{"formula": "intermetallic V2MoFe", "sg": "F-43m", "xc": "WC", "theoretical band gap Eg [eV]": 0.00}
{"formula": "gallium scandium nitride (GaScN2)", "sg": "C2/m", "xc": "r2SCAN", "theoretical band gap Eg [eV]": 1.55}
{"formula": "Hf2CdN", "sg": "Cmcm", "xc": "HSE06", "theoretical band gap Eg [eV]": 0.00}
{"formula": "lead bismuth vanadium oxide (PbBiVO5)", "sg": "P-1", "case": "pressure: 5 GPa", "xc": "r²SCANh", "theoretical band gap Eg [eV]": 3.50}
{"formula": "hexagonal diamond silicon", "sg": "P63/mmc", "case": "uniaxial strain ε = +1% along [0001]", "xc": "HSE06", "theoretical band gap Eg [eV]": 1.05, "experiment": "unstrained Si (4-layer polytype, P63/mmc): band gap = 1.2 eV (optical transmission)"}
{"formula": "nickel dioxide", "sg": "R-3m", "xc": "HSE06+D3", "theoretical band gap Eg [eV]": 2.67}
{"formula": "intermetallic TiRu2RhAl2", "sg": "Cmmm", "case": "uniaxial strain ε = -1.2% along [010]", "xc": "LDA", "theoretical band gap Eg [eV]": 0.00}
{"formula": "Mg4HfGe3O12", "sg": "P-1", "xc": "evGW0@r²SCAN", "theoretical band gap Eg [eV]": 5.95}
{"formula": "rubidium gold fluoride (Rb2AuF5)", "sg": "P4/mmm", "case": "fixed Rb2CuF5 cell", "xc": "PBEsol+SOC", "theoretical band gap Eg [eV]": 0.00}
{"formula": "intermetallic Zr4AuGa", "sg": "I422", "xc": "HSE06", "theoretical band gap Eg [eV]": 0.00}
{"formula": "cubic YOH", "sg": "F-43m", "xc": "HSE12", "theoretical band gap Eg [eV]": 5.41, "experiment": "YOH (fcc): optical gap = 3.6 eV (film, direct allowed transitions, approximate value)"}
{"formula": "sodium tin gallium fluoride (NaSnGaF6)", "sg": "P3", "case": "fixed InSnGaF6 cell", "xc": "TASK", "theoretical band gap Eg [eV]": 6.03}
{"formula": "Sr2CuO2F2", "sg": "I4/mmm", "xc": "optB86b-vdW+U", "theoretical band gap Eg [eV]": 0.00}
{"formula": "α-PbO2-type germanium dioxide", "case": "(001) in-plane biaxial strain of +0.75%", "xc": "TASK", "theoretical band gap Eg [eV]": 3.40, "experiment": "unstrained GeO2 (rutile, P42/mnm): band gap = 4.68 eV (10 K, optical absorption)"}
{"formula": "Ag2SnGeBr6", "sg": "R3", "xc": "PBEsol+D3(BJ)", "theoretical band gap Eg [eV]": 2.46}
{"formula": "lanthanum indium sulfide (La3InS6)", "sg": "R3", "xc": "r²SCAN+D3(BJ)", "theoretical band gap Eg [eV]": 2.34}
{"formula": "scandium aluminum nitride (ScAlN2)", "sg": "P3m1", "xc": "HSE06", "theoretical band gap Eg [eV]": 4.44}
{"formula": "Ta3TeS", "sg": "Cmcm", "xc": "vdW-DF3-opt2", "theoretical band gap Eg [eV]": 0.00}
{"formula": "IST", "sg": "P-3m1", "xc": "HSE06", "theoretical band gap Eg [eV]": 0.00}
{"formula": "tin platinum sulfide (SnPt3S8)", "sg": "P-3m1", "xc": "rVV10", "theoretical band gap Eg [eV]": 0.28}
{"formula": "beryllium zinc selenide (BeZn3Se4)", "sg": "Pm", "xc": "HSE06", "theoretical band gap Eg [eV]": 2.92}
{"formula": "barium silver niobium sulfide (BaAg2NbS4)", "sg": "I222", "xc": "PBEsol", "theoretical band gap Eg [eV]": 0.00}
{"formula": "MgScTiCSn", "sg": "Pmmm", "case": "uniaxial strain ε = +2.25% along [010]", "xc": "HSE03", "theoretical band gap Eg [eV]": 0.00}
{"formula": "AuCuInGaTe4", "sg": "I-4", "xc": "HSE06", "theoretical band gap Eg [eV]": 0.70}
{"formula": "intermetallic V6Mo3MnCr2", "sg": "Cmmm", "case": "uniaxial strain ε = +1.2% along [010]", "xc": "HSE12s+SOC", "theoretical band gap Eg [eV]": 0.00}
{"formula": "chalcopyrite copper gallium telluride", "sg": "I-42d", "case": "uniaxial strain ε = +1.5% along [001]", "xc": "GLLB-SC", "theoretical band gap Eg [eV]": 0.92, "experiment": "unstrained CuGaTe2 (chalcopyrite, I-42d): band gap = 1.23 eV"}
{"formula": "glaserite-type K3YV2O8", "case": "fixed K3ScV2O8 cell", "xc": "r2SCAN", "theoretical band gap Eg [eV]": 3.80}
{"formula": "AsTeCl", "sg": "P63mc", "case": "on the lattice of AsSeCl", "xc": "HSE06+D3(BJ)", "theoretical band gap Eg [eV]": 1.20}
{"formula": "yttrium bismuth oxide (YBiO3)", "sg": "R3c", "xc": "HSE06", "theoretical band gap Eg [eV]": 4.43, "experiment": "YBiO3 (defective fluorite-type cubic, Fm-3m): smallest direct gap = 3.6 eV (film, spectroscopic ellipsometry and optical transmission)"}
{"formula": "Pt4S2Se5Te", "sg": "P3m1", "xc": "HSE06+D3(BJ)", "remark": "doubtful: it relaxed to a cell whose proportions differ from the given one's by over 8%", "theoretical band gap Eg [eV]": 0.00}
{"formula": "L21 FeCo2Ge", "case": "uniaxial strain ε = +0.8% along [111]", "xc": "AM05+SOC", "theoretical band gap Eg [eV]": 0.00}
{"formula": "Z phase (TaCrN)", "xc": "r2SCAN", "theoretical band gap Eg [eV]": 0.00}